Computed values

At the HSE06 level, tetragonal BCu2GaS4 (I-4) (under uniaxial strain of +4.5% in the [100] direction) shows a length of lattice vector c of 9.637 angstrom, a mass per unit volume of 4.166 g cm⁻³, a ⟨d_NN⟩ of 2.087 angstrom, a shortest Ga–neighbor distance in the first coordination shell of 2.290 angstrom, a maximum first-shell Ga–neighbour separation r_max of 2.298 angstrom and a mean strain normal to the load axis of -1.454 %.
At the r²SCAN level, monoclinic AuCsF6Rb (Cm) ((010) in-plane biaxial strain of +1%) (remark: doubtful: two programs disagree under PBEsol) shows a length of lattice vector c of 4.966 angstrom and a maximum first-shell Rb–neighbour separation r_max of 3.173 angstrom.
According to HSE06, rhombohedral BeCl6GeK2 (R3) (remark: doubtful: two programs disagree under PBEsol) has a length of lattice vector c of 22.68 angstrom.
At the r²SCAN level, rhombohedral BiGaMg2O6 (R3) ((10-10) in-plane biaxial strain of -4.5%) shows a length of lattice vector c of 13.32 angstrom, a mass per unit volume of 6.792 g cm⁻³, a ⟨d_NN⟩ of 1.955 angstrom, a shortest Mg–neighbor distance in the first coordination shell of 1.950 angstrom, a maximum first-shell Mg–neighbour separation r_max of 2.172 angstrom and a perpendicular strain ε_⊥ along the (10-10) normal of 3.772 %.
In experiments on unstrained MoTe2 (P63/mmc), the density is 7.7 g/cm³. In experiments on unstrained MoTe2 (hexagonal, P63/mmc), a = 3.52, c = 13.97 Å. At the r²SCAN+rVV10 level, 2H-MoTe2 (P63/mmc) (under uniaxial strain of -1% in the [11-20] direction) shows a length of lattice vector c of 14.23 angstrom, a mass per unit volume of 7.582 g cm⁻³, a ⟨d_NN⟩ of 2.719 angstrom, a shortest Mo–neighbor distance in the first coordination shell of 2.719 angstrom, a maximum first-shell Mo–neighbour separation r_max of 2.727 angstrom and a mean strain normal to the load axis of 0.212 %.
According to r²SCAN, tetragonal AlInMgTe4 (I-4) (under uniaxial strain of -2% in the [100] direction) has a length of lattice vector c of 12.43 angstrom, a mass per unit volume of 4.706 g cm⁻³, a ⟨d_NN⟩ of 2.685 angstrom, a shortest Te–neighbor distance in the first coordination shell of 2.633 angstrom, a maximum first-shell Te–neighbour separation r_max of 2.818 angstrom and a mean strain normal to the load axis of 0.713 %.
At the r²SCAN+D3(BJ) level, rhombohedral BGaP2 (R3m) (under uniaxial strain of +3% in the [1-100] direction) shows a length of lattice vector c of 17.48 angstrom, a mass per unit volume of 3.715 g cm⁻³, a ⟨d_NN⟩ of 2.070 angstrom, a shortest P–neighbor distance in the first coordination shell of 1.954 angstrom, a maximum first-shell P–neighbour separation r_max of 2.328 angstrom and a mean strain normal to the load axis of -0.484 %.
At the r²SCAN level, trigonal F6GeInNa (P312) (remark: doubtful: two programs disagree under PBEsol) shows a length of lattice vector c of 5.602 angstrom.
According to r²SCAN, tetragonal Au2GeHgTe4 (I-42m) (under uniaxial strain of +0.5% in the [100] direction) has a length of lattice vector c of 12.36 angstrom, a mass per unit volume of 7.709 g cm⁻³, a ⟨d_NN⟩ of 2.700 angstrom, a shortest Te–neighbor distance in the first coordination shell of 2.656 angstrom, a maximum first-shell Te–neighbour separation r_max of 2.883 angstrom and a mean strain normal to the load axis of -0.212 %.
At the r²SCAN level, chalcopyrite AlGaN2 ((100) in-plane biaxial strain of +2.4%) shows a length of lattice vector c of 9.090 angstrom, a mass per unit volume of 4.651 g cm⁻³, a ⟨d_NN⟩ of 1.918 angstrom, a shortest Al–neighbor distance in the first coordination shell of 1.900 angstrom, a maximum first-shell Al–neighbour separation r_max of 1.901 angstrom and a perpendicular strain ε_⊥ along the (100) normal of -2.677 %.
According to HSE06, trigonal Cu3O2Rb (P-3m1) (remark: doubtful: two programs disagree under PBEsol) has a length of lattice vector c of 5.336 angstrom.
In the lab, O3W (P21/c) shows a = 7.297, b = 7.528, c = 7.68 Å (monoclinic, powder, P21/n setting, XRD Rietveld refinement, on the paper's own axes). At the PBEsol level, monoclinic O3W (P21/c) (remark: doubtful: this method may have relaxed the cell to another structure than the given one) shows a length of lattice vector c of 10.78 angstrom, an angle β between the conventional lattice vectors a and c of 134.8 degrees, a shortest W–neighbor distance in the first coordination shell of 1.788 angstrom and a maximum first-shell W–neighbour separation r_max of 2.072 angstrom.
Measurements on unstrained MgGeP2 (sphalerite, F-43m) find a density of 2.92 g/cm³ (298 K, X-ray). At the r²SCAN level, MgGeP2 (P-4m2) (-1% uniaxial strain along [100]) shows a length of lattice vector c of 5.943 angstrom, a mass per unit volume of 3.031 g cm⁻³, a ⟨d_NN⟩ of 2.387 angstrom, a shortest Mg–neighbor distance in the first coordination shell of 2.493 angstrom, a maximum first-shell Mg–neighbour separation r_max of 2.497 angstrom and a mean strain normal to the load axis of 0.197 %.
When GeO4Zr (I41/a) is measured, a = 4.866, c = 10.55 Å. According to r²SCAN, tetragonal GeO4Zr (I41/a) (remark: doubtful) has a length of lattice vector c of 10.59 angstrom.
At the r²SCAN level, tetragonal Li4MgP2 (P42/mnm) (remark: doubtful: two programs disagree under PBEsol) shows a length of lattice vector c of 4.229 angstrom and an average Li-site bond length (9 nearest neighbors) of 2.647 angstrom.
As measured, unstrained GeNi2 (NiAs type, P63/mmc) has a = 3.95, c = 5.04 Å. According to r²SCAN, hexagonal GeNi2 (P63/mmc) ((11-20) in-plane biaxial strain of -0.5%) has a length of lattice vector c of 5.006 angstrom, a mass per unit volume of 9.187 g cm⁻³, a ⟨d_NN⟩ of 2.363 angstrom, a shortest Ge–neighbor distance in the first coordination shell of 2.293 angstrom, a maximum first-shell Ge–neighbour separation r_max of 2.628 angstrom and a perpendicular strain ε_⊥ along the (11-20) normal of 0.534 %.